KI (Fm-3m): theory against experiment

C11. In the lab it is 27.4 GPa (cubic, single crystal, 298 K), 27.71 GPa (NaCl type, single crystal, 298 K), 27.5 GPa (single crystal, 300 K) and 27.1 GPa (cubic, single crystal, 300 K). Calculations give 17.1 GPa with RPBE, 25.4 GPa with HSE, 24.2 GPa with GGA-PBE, 29.6 GPa with HSEsol, 29.8 GPa with vdW-DF-cx, 30.56 GPa with r²SCAN, 33.3 GPa with rev-vdW-DF2, 22.1 GPa with B3LYP, 40.52 GPa with DFT-LDA, 21.33 GPa with TPSS, 31.5 GPa with vdW-DF2, 34.2 GPa with optB86b-vdW, 29.64 GPa with GGA-PBEsol and 25.5 GPa with PBE0.

C44. Measurements give 3.64 GPa (cubic, single crystal, 300 K) and 3.7 GPa (rocksalt). Calculations give 3.8 GPa with revPBE, 3.55 GPa with DFT-LDA, 3.7 GPa with HSEsol, 3.75 GPa with GGA-PBE, 3.9 GPa with HSE, 3.8 GPa with r2SCAN+rVV10, 3.44 GPa with GGA-PBEsol, 4.1 GPa with BEEF-vdW, 3.9 GPa with PBE0, 3.9 GPa with vdW-DF2, 4 GPa with r2SCAN0, 3.65 GPa with TPSS, 3.9 GPa with r²SCAN and 3.6 GPa with optB88-vdW.

Shear modulus. In the lab it is 5.96 GPa, 5.9 GPa (298 K, Hill average of single-crystal elastic constants, ultrasonic) and 6 GPa. Calculations give 6.65 GPa with r²SCAN, 6.14 GPa with revPBE+D3, 6.33 GPa with HSEsol, 7.38 GPa with DFT-LDA, 5.96 GPa with HSE, 6.37 GPa with BEEF-vdW, 5.67 GPa with GGA-PBE, 7.01 GPa with vdW-DF3-opt2, 6.79 GPa with SCAN, 6.12 GPa with GGA-PBEsol, 6.8 GPa with optB86b-vdW, 6.63 GPa with r2SCANh, 5.96 GPa with PBE0 and 6.62 GPa with r2SCAN0.

Melting point. Measurements give 682 °C, or 955 K (rock-salt) and 680 °C, or 953 K. Calculations give 850.2 K with r²SCAN.

Grüneisen parameter at 300 K. Measurements give 1.63 (298 K, thermal expansion) and 1.47 (283 K). Calculations give 1.565 with DFT-LDA, 1.648 with GGA-PBE, 1.454 with PET-OMAD-S (machine-learned potential) and 1.577 with GGA-PBEsol.

Density. In the lab it is 3.13 g/cm³ (B1) and 3.128 g/cm³ (cubic, single crystal, 300 K). Calculations give 3.21 g/cm³ with r2SCAN+rVV10, 3.195 g/cm³ with GGA-PBEsol, 3.09 g/cm³ with r2SCAN+U, 3.09 g/cm³ with r²SCAN and 2.978 g/cm³ with GGA-PBE.

Longitudinal speed of sound. Experiment gives 2.623 km/s and 2.57 km/s (298 K). Calculations give 2.623 km/s with r²SCAN, 2.69 km/s with r2SCAN+D3, 2.34 km/s with RPBE, 2.475 km/s with GGA-PBE, 2.8 km/s with LAK, 2.53 km/s with revPBE+D3, 2.5 km/s with vdW-DF-cx, 2.64 km/s with PET-OMAD-S+D3(BJ) (machine-learned potential), 2.43 km/s with revTPSS, 2.62 km/s with BEEF-vdW, 2.732 km/s with DFT-LDA, 2.68 km/s with optB88-vdW, 2.524 km/s with GGA-PBEsol and 2.71 km/s with rVV10.

Static dielectric constant. Experiment gives 5.1, 5 (298 K, at 94 GHz) and 4.94 (cubic, at 2 MHz). Calculations give 4.77 with r2SCAN+D3, 4.95 with r2SCAN0, 5 with r²SCAN, 7.01 with RPBE, 4.98 with r2SCANh, 5.457 with GGA-PBEsol, 5.05 with DFT-LDA, 4.88 with r2SCAN+D4, 5.55 with HSE, 4.68 with HSE06+D3, 4.69 with r2SCAN+rVV10, 5.52 with PBE0, 6.96 with revPBE and 5.88 with GGA-PBE.

LO phonon. Measurements give 139 cm⁻¹ (cubic), 141 cm⁻¹ (rock salt), 138 cm⁻¹ (derived from TO frequency and measured dielectric constants, Lyddane-Sachs-Teller relation) and 142 cm⁻¹ (NaCl structure, 95 K, inelastic neutron scattering). Calculations give 131 cm⁻¹ with HSE, 120 cm⁻¹ with BLYP, 137 cm⁻¹ with r²SCAN, 131 cm⁻¹ with PBE0, 118 cm⁻¹ with revPBE, 142 cm⁻¹ with r2SCAN+D3, 125 cm⁻¹ with B3LYP, 135 cm⁻¹ with GGA-PBEsol, 127 cm⁻¹ with GGA-PBE, 146 cm⁻¹ with DFT-LDA, 142 cm⁻¹ with r2SCAN+rVV10, 140 cm⁻¹ with revPBE+D3, 136 cm⁻¹ with HSEsol and 139 cm⁻¹ with r2SCAN+D4.

C12. Experiment gives 4.5 GPa (NaCl type, single crystal, 298 K), 4.3 GPa (cubic, single crystal, 298 K), 4.36 GPa (NaCl type, single crystal, 298 K) and 4.26 GPa (rock salt, single crystal). Calculations give 3 GPa with r2SCAN+rVV10, 3.85 GPa with DFT-LDA, 3.8 GPa with HSE, 3.7 GPa with PBE0, 4.14 GPa with SevenNet-0 (machine-learned potential), 3.4 GPa with rVV10, 3.5 GPa with BEEF-vdW, 2.1 GPa with vdW-DF-cx, 3.48 GPa with GGA-PBEsol, 3.4 GPa with r²SCAN, 3.9 GPa with BLYP, 3.6 GPa with MS2, 4.42 GPa with PET-OMAD-S (machine-learned potential) and 3.85 GPa with GGA-PBE.